{"compound": "Li3AgSe2", "space_group": "Ibam", "method": "hybrid DFT (HSE06)", "calculated minimum direct energy gap [eV]": 3.15}
{"compound": "A15 Mo3Ge", "method": "DFT (r2SCAN)", "volume [Å³ per atom]": 15.0}
{"compound": "NbSbO5", "space_group": "C2/c", "method": "DFT (r2SCAN)", "mass density [g/cm³]": 5.72, "energy above the lowest-energy combination of other phases [meV atom⁻¹]": 23, "atomization energy per atom [eV atom⁻¹]": 5.47}
{"compound": "MnSnF4", "space_group": "Cmc21", "method": "r2SCAN+U", "mass density [g/cm³]": 4.47, "energy above the lowest-energy combination of other phases [meV atom⁻¹]": 18}
{"compound": "CaAlO(BO3)", "space_group": "Ccc2", "method": "diffusion Monte Carlo on cohesion (with LDA's fixed nodes, against r2SCAN)", "ΔE_coh (DMC − DFT) [eV atom⁻¹]": -0.08}
{"compound": "Mg3MnTe4", "space_group": "I-42m", "method": "DFT (r2SCAN)", "formation energy from the elements [eV atom⁻¹]": -0.94}
{"compound": "AgCdInS3", "space_group": "Cm", "method": "derived from DFT (r2SCAN)", "energy gap E_g of the r²SCAN calculation used as input to G₀W₀ [eV]": 0.61}
{"compound": "cubic Y2O3", "experiment": "volume 14.87 Å³/atom (diffraction)", "method": "DFT (r2SCAN)", "volume [Å³ per atom]": 14.9}
{"compound": "Na2MnSn3O8", "space_group": "R3m", "method": "r2SCAN, for one domain at 0 K", "absolute value of the piezoelectric charge constant d_33 along the c axis [pC/N]": 6.8}
{"compound": "BaCN2", "space_group": "R-3c", "method": "DFT (r2SCAN)", "volume [Å³ per atom]": 20.0}
{"compound": "HgCd2Te3", "space_group": "Cc", "method": "hybrid DFT (HSE06)", "net magnetization [μ_B/atom]": 0.00}
{"compound": "YNiSi", "space_group": "Pnma", "method": "the RPA on the bulk modulus (on r2SCAN's orbitals)", "bulk modulus K calculated within the RPA [GPa]": 110}
{"compound": "InAlTe3", "space_group": "Cm", "method": "hybrid DFT (HSE06)", "calculated minimum direct energy gap [eV]": 1.47}
{"compound": "NaAg4F5", "space_group": "I4/m", "system": "gap: HSE06, wavelength: 589, thickness: 500", "method": "r2SCAN+rVV10 with independent particles and HSE06's gap", "spread of the absorption onset energy E_onset between polarisations [eV]": 0.54, "abs. coeff. (589 nm) [per μm]": 2.73, "photovoltaic efficiency limit for an absorber thickness of 500 nm [%]": 22.1, "IPA optical dielectric constant": 3.92}
{"compound": "MgMo3S4", "space_group": "P1", "system": "(010)-oriented surface", "method": "DFT (r2SCAN)", "remark": "may be polar", "specific surface energy [J/m^2]": 0.64}
{"compound": "Mg2HgZnS4", "space_group": "I-42m", "method": "r2SCAN+rVV10", "compression modulus [GPa]": 66}